Computed values

formula	symmetry	case	functional	remark	result	observed
YScBN3	Imm2	-	r2SCAN	-	calculated smallest valence-to-conduction band gap at the same k-point 1.061 eV	-
Ag4Bi	Ccce	at 0.5 GPa	PBE	-	volume per atom 21.9 Å3/atom	-
lithium gold antimonide LiAu2Sb2	I4/mmm	-	PBE	-	DOS near E_F (about ±0.2 eV) 0.280 states/eV per atom	-
LaYGeI2	R3m	(0001) biaxial strain, ε = +1%	PBE+D3(BJ)	-	volume per atom 34.4 Å3/atom	-
TiSe2O6	P21/c	(100) biaxial strain, ε = -1.5%	HSE03	-	calculated smallest valence-to-conduction band gap at the same k-point 3.759 eV	-
iron tantalum sulfide FeTaS4	Cmmm	(001) biaxial strain, ε = +1%	SevenNet-l3i5 (machine-learned potential)	-	volume per atom 17.7 Å3/atom	-
K2NiO2	I4/mmm	-1.2% biaxial strain in the (001) plane	PBEsol	-	volume per atom 19.0 Å3/atom	unstrained K2NiO2 (I4/mmm): volume 20.06 Å³/atom (diffraction)
InAl3N4	P3m1	-	PBE	-	average high-frequency dielectric constant 5.305	-
ruthenium palladium nickel silicide RuPdNi2Si8	P4/mmm	-	PET-OMat-S (machine-learned potential)	-	wavenumber of the lowest-lying optical phonon at the Brillouin zone centre (negative if imaginary) 111.4 cm^-1	-
lithium magnesium zirconium oxide Li2MgZrO4	I-4m2	ε_[001] = -0.8%, uniaxial	PET-MAD-S 1.6 (machine-learned potential)	-	volume per atom 9.9 Å3/atom	-
Mo2Cu	Fm-3m	-	PBE	-	ΔH_f 0.95 eV/atom	-
GeSe2	-	two-dimensional structure	PBE+D3	-	work function φ 5.79 eV	-
ordered Hf0.75Ti0.25O2	Pmm2	-	SCAN	-	calculated E_g 2.94 eV	-
magnesium titanium hafnium oxide Mg2TiHfO6	R3	-	PBEsol	-	G_VRH 82.75 GPa; aggregate Young's modulus Y (VRH) 212.3 GPa; elastic stiffness constant C11 315.1 GPa; elastic stiffness constant C12 142.9 GPa; elastic stiffness constant C13 85.35 GPa	-
Zr3TiZn8	R3m	+2.25% uniaxial strain along [0001], other dimensions held	r2SCAN	-	mean nearest-neighbour distance 2.724 Å; minimum first-shell distance around Zr 3.002 Å; maximum distance from Zr to its first-shell neighbors 3.261 Å	-
Ga2S3	Imm2	at 6 GPa	WC	-	calculated E_g 1.43 eV	Ga2S3 (Cc) at ambient pressure: band gap 2.8 eV
strontium hafnium tin oxide Sr2HfSnO6	I4/m	-	SevenNet-0+D3(BJ) (machine-learned potential)	-	ΔH_f -2.97 eV/atom	-
titanium tungsten carbide TiWC	P3m1	-	TPSS	-	DOS near E_F (about ±0.2 eV) 0.304 states/eV per atom; average Fermi velocity 2.221 10⁵ m/s	-
1T-TaS2	P-3m1	-	PBEsol	-	DOS near E_F (about ±0.2 eV) 0.468 states/eV per atom; average Fermi velocity 5.579 10⁵ m/s	-
sodium gadolinium bromide Na3GdBr6	R3	ε_[0001] = +1.5%, uniaxial	LDA	-	net spin moment 0.70 μ_B/atom	-
ordered GaSe0.5S0.5	-	two-dimensional structure, +1% equibiaxial in-plane strain	HSE06@PBE	-	calculated smallest valence-to-conduction band gap at the same k-point 2.716 eV	-
anatase IrO2	-	-	r2SCAN+D3(BJ)	-	DOS near E_F (about ±0.2 eV) 0.573 states/eV per atom; relative energy (rutile phase = 0) 332.0 meV atom⁻¹	-
MoSeTe	P-6m2	(0001) biaxial strain, ε = +1%	HSE06@PBE	-	calculated smallest valence-to-conduction band gap at the same k-point 1.033 eV	-
HfSnS2Se2	-	two-dimensional structure, -0.8% equibiaxial in-plane strain	PBE	-	DOS near E_F (about ±0.2 eV) 0.136 states/eV per atom; total energy per atom referenced to zero strain 1.342 meV atom⁻¹; mean normal membrane stress (tension positive) -0.611 N/m	-
1T-TiSe2	-	-	PBE+D3(BJ)	-	DOS near E_F (about ±0.2 eV) 0.313 states/eV per atom; average Fermi velocity 4.198 10⁵ m/s	-
WMoTe4	Cm	at 2 GPa	GW (G0W0 from PBE)	-	calculated smallest valence-to-conduction band gap at the same k-point 1.167 eV	-
ferroelectric LiTaO3	-	-	PBE	doubtful	direction-averaged hole mass m_h (harmonic mean) 1.921 m_e	-
manganese chloride MnCl3	-	two-dimensional structure, with the lattice vectors of TiCl3	PBE	-	work function φ 6.38 eV	-
hafnium cobalt silicide HfCoSi	F-43m	(110) biaxial strain, ε = -2.25%	PBEsol	-	net spin moment 0.19 μ_B/atom	-
lutetium aluminum niobium oxide Lu4AlNbO10	Cc	+4.5% biaxial strain in (001), no Poisson relaxation	HSE03	-	calculated smallest valence-to-conduction band gap at the same k-point 4.996 eV	-
ordered Sn0.375Ge0.0625Si0.5625	R3m	ε_[11-20] = -0.5%, uniaxial	GFN1-xTB (tight binding)	-	total energy per atom referenced to zero strain 0.008 meV atom⁻¹; uniaxial normal stress (compression negative) -0.118 GPa	-
scandium gallium aluminum nitride ScGaAlN3	Imm2	-	PBE	without LO-TO splitting	highest optical phonon frequency at Γ 617 cm^-1	-